DFT results

Calculations on ZrSHBr in Cm with HSE06+D3 yield a theoretical band gap of 2.89 eV.
Calculations on silicon carbide in Imm2 (under biaxial strain of +1.5% in the (001) plane) with GFN1-xTB (tight binding) yield a theoretical band gap of 1.03 eV. Experimentally, unstrained SiC (α (wurtzite), P63mc) has a band gap of 3.3 eV (indirect).
With DD-PBE0, we obtain for LiCuHfBr6 in R3 (+1.5% shear strain between [1-100] and [0001]) a theoretical band gap of 4.03 eV.
Calculations on Tl₃FBr₂ in Immm with HSE06 hybrid DFT yield a theoretical band gap of 2.46 eV.
Calculations on CuTa₄ in Fmmm with HSE06 hybrid DFT yield a theoretical band gap of 0.00 eV.
With HSE06 hybrid DFT, we obtain for Pb₂Sb₂O₄BrCl in Amm2 a theoretical band gap of 2.82 eV.
With vdW-DF-cx, we obtain for Zn₂AgMg in P4/mmm a theoretical band gap of 0.00 eV.
Calculations on Cu₄BaAs₂ in Cmmm (under 5 GPa) with HSE06 hybrid DFT yield a theoretical band gap of 0.00 eV.
Calculations on ReO3-type tungsten(VI) oxide (under biaxial strain of +1.2% in the (111) plane) with DD-PBE0 yield a theoretical band gap of 1.48 eV. Measurements on unstrained WO3 (P21/c) find a band gap of 2.7 eV.
Calculations on tetradymite-type Sb₂SeTe₂ (under 1 GPa) with HSE12s yield a theoretical band gap of 0.18 eV. Experimentally, Sb2SeTe2 (R-3m) at ambient pressure has a band gap of 0.34 eV (296 K, optical transmission).
Calculations on Pb3ZnSeTe3 in Cm with vdW-DF-cx (remark: doubtful: the k-points may have missed a band edge, or a crossing of bands) yield a theoretical band gap of 0.50 eV.
With HSE06 hybrid DFT, we obtain for RbMgAs in P4/nmm (on the lattice of RbMgP) a theoretical band gap of 2.11 eV.